Simulation summary

* CrN4Ti4 (I4/m, #87), (001) biaxial strain, ε_∥ = +3.6%, ε_⊥ = 0: HSE06 computed band gap 0.00 eV
* Fe7Nb6 (R-3m, #166), at p = 2 GPa: HISS computed band gap 0.00 eV
* CuInO (R-3m, #166): N12 computed band gap 0.00 eV
* MgMnO3 (Cmcm, #63), using the MgVO3 cell parameters: HSE06 computed band gap 2.58 eV
* S2Th (P4/nmm, #129): HSE06 computed band gap 1.48 eV
* GaInTe2 (P3m1, #156): r²SCAN+D3(BJ) computed band gap 0.62 eV
* SnBr2I2 (C2/c), at 1 GPa: HSE06+D3(BJ) computed band gap 2.94 eV
* wurtzite ZnO (P63mc), +1.5% shear strain between [11-20] and [1-100]: r2SCAN computed band gap 1.21 eV [experimental value: unstrained ZnO (wurtzite, P63mc): band gap = 3.2 eV]
* YTlSe2 (R-3m), on the lattice of ScTlSe2: r2SCAN computed band gap 1.14 eV
* BeCaO2 (I-42d, #122): mBJ computed band gap 6.16 eV
* AsCu3S4 (Pm, #6): LDA computed band gap 0.00 eV [experimental value: AsCu3S4 (Pmn21): band gap = 1.24 eV]
* Ag5Cu4 (I4/mmm, #139): r2SCAN computed band gap 0.00 eV
* KSbI4 (C2/m): rev-vdW-DF2 computed band gap 1.47 eV
* CaS2 (C2/c, #15): GW (G0W0@PBE) computed band gap 2.76 eV
* BeHg2SSe2 (Imm2, #44): PBEsol+D3(BJ) computed band gap 0.00 eV
* AgO6OsTa (P312, #149), (0001) biaxial strain, ε = +1%: HSE06 computed band gap 0.00 eV